Computed values

When unstrained CoFe (wairauite, Pm-3m) is measured, the density is 8.2 g/cm³. According to GGA-PBEsol, B2 CoFe (-1.2% (001) biaxial strain) has a crystal density of 8.777 g cm⁻³, an average nearest-neighbor distance of 2.416 Å, a smallest first-neighbour distance of iron of 2.416 Å, a maximum first-shell Fe–neighbour separation r_max of 2.416 Å and a strain along the (001) plane normal of 1.442 %.
At the PBE+U level, CoNiF₆ (P4₂nm) shows an atomic volume of 11.7 Å3/atom.
At the GGA-PBE level, BiGa₂N₃ (Cm) (remark: doubtful: it includes the strain energy of another functional's geometry) shows a ΔHf of 0.15 eV atom⁻¹.
At the PET-OMat-S (machine-learned potential) level, PbHgSSe (Pmm2) (P = 4.5 GPa) shows an atomic volume of 24.4 Å3/atom.
According to GGA-PBEsol, Ni₃Sn₂Sb₂ (C2/m) (constrained to the Ni₃Sn₂Bi₂ lattice) has a mean density of states in a window of roughly ±0.2 eV centred on EF of 0.469 states/eV per atom.
According to AM05, Co2Cu2InTl (P-6m2) has a net magnetization of 0.40 μB per atom.
When SnMnO3 (R-3) is measured, the volume is 12.02 Å³/atom (diffraction). At the rigid-ion Morse (force field) level, ilmenite-type SnMnO₃ shows an atomic volume of 12.2 Å3/atom.
As measured, SnTe (Fm-3m) at ambient pressure has a density of 6.15 g/cm³ (solid at the melting point). As measured, SnTe (NaCl type, Fm-3m) at ambient pressure has a = 6.319 Å (300 K). At the r²SCAN level, NaCl-type stannous telluride (P = 0.5 GPa) shows a lattice parameter along the a axis of 6.334 Å, a crystal density of 6.437 g cm⁻³, an average nearest-neighbor distance of 3.167 Å, a smallest first-neighbour distance of tin of 3.167 Å, a maximum first-shell Sn–neighbour separation r_max of 3.167 Å and a ΔV/V of -1.091 %.
At the GGA-PBE level, La₂HfN₂S₂ (P6̄m2) shows a ΔHf of -1.40 eV atom⁻¹.
At the GGA-PBE level, MnCoNi₆ (P4/mmm) (-0.5% axial strain in the [001] direction) shows an atomic volume of 11.2 Å3/atom.
At the GGA-PBEsol level, MgScS₂I (I4̄m2) shows a K0 of 53 GPa.
According to r²SCAN, Ru₂PtNi (P2/m) (P = 12 GPa) has a mean density of states in a window of roughly ±0.2 eV centred on EF of 1.381 states/eV per atom and a mean Fermi velocity ⟨vF⟩ of 3.292 10⁵ m/s.
According to MACE-MPA-0+D3(BJ) (machine-learned potential), La₂TaNbO₈ (P2) (-1% axial strain in the [001] direction) has an atomic volume of 13.8 Å3/atom.
According to PW91, Nb₂CSi (Pmmn) (P = 16 GPa) has a mean density of states in a window of roughly ±0.2 eV centred on EF of 0.520 states/eV per atom.
At the GGA-PBEsol level, strontium gallium tantalate (I4/m) (ε = -3% along [001], all other strain components zero) shows an average nearest-neighbor distance of 2.072 Å, a smallest first-neighbour distance of oxygen of 1.903 Å and a maximum first-shell O–neighbour separation r_max of 1.979 Å.
At the PET-OMat-S (machine-learned potential) level, CuGaOTe (R3m) (P = 2 GPa) shows an atomic volume of 16.3 Å3/atom.
According to PBE+D3(BJ), ScSb₃Se₃Te₃ (R3m) has a ΔHf of -0.53 eV atom⁻¹.
At the LDA level, Cr₂MnFe (P4/mmm) (remark: doubtful) shows a mean Fermi velocity ⟨vF⟩ of 1.965 10⁵ m/s.
According to GGA-PBE, Pb₃ZrTi₂O₉ (P4mm) (-1.2% (100) biaxial strain) (remark: doubtful) has a reciprocal of the direction-averaged inverse hole effective mass of 0.605 m_e.
At the r²SCAN level, LiAlSn₂O₆ (R3) (remark: doubtful) shows a reciprocal of the direction-averaged inverse hole effective mass of 1.874 m_e.
At the GGA-PBEsol level, Zr₃Hf₂O₁₀ (C2/m) shows a mean Hf-site bond distance (CN = 8) of 2.177 Å.
At the LDA level, CoPd₂NiGe₄ (Pm) (-0.75% axial strain in the [001] direction) shows an atomic volume of 14.0 Å3/atom.
At the GGA-PBE level, Ta₂NbCN₂ (Imm2) (+2% (001) biaxial strain) shows an atomic volume of 12.1 Å3/atom.
According to r²SCAN, YSc2N3 (Cmcm) has a K0 of 157 GPa.
According to GW (G0W0@PBEsol), Cs₂ClI (R3̄m) has a calculated energy band gap of 6.36 eV.
According to GW (G0W0@PBE), half-Heusler TaFeSb (F4̄3m) (+3% axial strain in the [110] direction) has a calculated minimum direct energy gap of 0.933 eV.
According to PW91, HfZrTi₂N₄ (Cmmm) (+1.5% (001) biaxial strain) has a mean density of states in a window of roughly ±0.2 eV centred on EF of 0.459 states/eV per atom, a strain energy per atom of 7.688 meV per atom and a ⟨σ∥⟩ (tension positive) of 7.557 GPa.
According to MACE-MPA-0 (machine-learned potential), AgCuIn (I4mm) has a min. optical phonon freq. at Γ (imag. as negative) of 100.7 1/cm.
According to r²SCAN, high quartz (silicon(IV) oxide) (-0.5% axial strain in the [0001] direction) has an average Poisson strain of 0.208 %.
At the CHGNet 0.3.0 (machine-learned potential) level, AgBiCrMoO8 (I-4) (-1% biaxial strain in the (110) plane) shows an atomic volume of 13.4 Å3/atom.
According to optB88-vdW, Zr₃V₂S₂Se₈ (P3m1) has a mean density of states in a window of roughly ±0.4 eV centred on EF of 0.437 states/eV per atom, a degree of spin polarisation around EF of 57.66 % and a largest atomic spin magnetic moment of 1.229 μB.
According to GGA-PBEsol, SnSiO4 (P21/c) has a calculated energy band gap of 2.11 eV.